Calculated properties

Task: estimate the r2SCAN result for LuAu4 [I4/mmm, No. 139].
Answer: volume 19.8 Å³/atom

Q: What does WC give for Ag3SiF7 [Cm, No. 8] (+1.5% biaxial strain in the (100) plane)?
A: The calculated smallest direct gap is 1.438 eV.

Q: What does HSE06 give for NaRa2O6Br [Fm-3m, No. 225] (-1% biaxial strain in the (001) plane)?
A: The density is 7.527 g/cm³, the mean distance to the nearest neighbour is 2.069 Å, the shortest distance from O to its first shell of neighbours is 1.778 Å and the longest distance from O to its first shell of neighbours is 1.786 Å.

Q: What does LDA give for Zr2SnS2Se4 [P3m1, No. 156] (-2.4% uniaxial strain along [11-20])?
A: The volume is 22.8 Å³/atom.

Task: estimate the TASK result for YPtSb [F-43m] (-1.5% uniaxial strain along [111]).
Answer: calculated band gap 0.40 eV
Experiment gives unstrained YPtSb (F-43m) a band gap of 0.16 eV (high-temperature resistivity).

Task: estimate the r2SCAN result for TaHfWMo [P4mm, No. 99].
Answer: volume 17.5 Å³/atom

Q: What does PET-OMAD-S (machine-learned potential) give for Cd3ZnS2Te2 [R3m, No. 160]?
A: The mean lattice thermal conductivity at 300 K is 3.370 W/(m K), the lattice thermal conductivity across the c axis at 300 K is 4.106 W/(m K), the lattice thermal conductivity along the c axis at 300 K is 1.898 W/(m K) and the mean lattice thermal conductivity at 300 K with a single isotope of each element is 3.438 W/(m K).

Q: What does mBEEF give for ScGa2AlN4 [Amm2, No. 38] (-0.75% uniaxial strain along [100])?
A: The energy relative to the unstrained cell is 7.436 meV/atom and the uniaxial stress, positive in tension is -1.980 GPa.

Task: estimate the PET-OMAD-S (machine-learned potential) result for Mg3HgS4 [P-43m].
Answer: longitudinal speed of sound in a polycrystal 4.680 km/s, transverse speed of sound in a polycrystal 2.141 km/s and elastic Debye temperature 252.1 K

Q: What does WC give for Na3HF2 [Immm]?
A: The calculated smallest direct gap is 5.347 eV.

Task: estimate the PET-OMAD-S (machine-learned potential) result for MgRuPdIn [F-43m, No. 216] (-2.4% biaxial strain in the (111) plane) (remark: without LO-TO splitting).
Answer: highest zone-center phonon 306 cm-1

Q: What does r2SCAN+SOC give for TiMoCN [P-6]?
A: The calculated band gap is 0.00 eV.

Task: estimate the PBEsol result for CdHg5S4Te2 [P3m1] (+3% uniaxial strain along [11-20], other dimensions held).
Answer: lowest optical phonon at the zone centre (negative if imaginary) 16.13 cm⁻¹

Task: estimate the HISS result for Sc4HfTiIn6 [I4/mmm, No. 139].
Answer: calculated band gap 0.00 eV

Q: What does SevenNet-0 (machine-learned potential) give for Sr2LuAsO6 [C2/m, No. 12]?
A: The lowest optical phonon at the zone centre (negative if imaginary) is 20.88 cm⁻¹.

Q: What does PBEsol give for YRuSi [P4/nmm]?
A: The volume is 18.7 Å³/atom.